DFT results

CoHf<sub>5</sub>Ru<sub>4</sub> in P4/mmm | HSE06 hybrid DFT | cell volume per atom: 16.6 A^3/atom
CaCN<sub>2</sub> (calcium carbodiimide) in P6<sub>3</sub>/mmc | PET-MAD-S 1.6 (machine-learned potential) | cell volume per atom: 14.6 A^3/atom [lab value: CaCN2 (R-3m): volume = 14.54 Å³/atom (diffraction)]
MgPt<sub>2</sub>Si<sub>2</sub>Sr in P-3m1 | r2SCAN meta-GGA | cell volume per atom: 19.2 A^3/atom
As<sub>3</sub>CdCsZn<sub>3</sub> in Pmm2 | r2SCAN meta-GGA | cell volume per atom: 24.6 A^3/atom
Pb<sub>4</sub>S<sub>3</sub>Se<sub>2</sub>Sn in I4/mmm, +3.6% biaxial strain parallel to (110) | r2SCAN meta-GGA | cell volume per atom: 29.3 A^3/atom
AlO<sub>3</sub>Ti in R-3 | DFT (PBEsol) | cell volume per atom: 9.5 A^3/atom
SiBr<sub>3</sub> (disilicon hexabromide) in R-3 | HSE06+D3 (remark: doubtful: two programs disagree under rev-vdW-DF2) | cell volume per atom: 36.7 A^3/atom [lab value: SiBr3 (C2/m): volume = 33.76 Å³/atom (173 K, diffraction)]
C<sub>5</sub>Ge<sub>2</sub>Si<sub>7</sub> in R3m, under 2 GPa pressure | r²SCAN+rVV10 | cell volume per atom: 12.9 A^3/atom
Ag3Ga2 in C2/m | DFT (PBEsol) | cell volume per atom: 17.5 A^3/atom
Pb<sub>3</sub>Sr in R-3m | PET-OMAD-S (machine-learned potential) | cell volume per atom: 30.6 A^3/atom [lab value: Pb3Sr (P4/mmm): volume = 30.84 Å³/atom (diffraction)]
K2ScInO4 in P-6m2, -1% biaxial strain in the (0001) plane | HSE06 hybrid DFT | cell volume per atom: 13.9 A^3/atom
CoSc<sub>5</sub> in C2/m, +0.5% biaxial strain parallel to (001) | PET-OMat-S (machine-learned potential) | cell volume per atom: 21.7 A^3/atom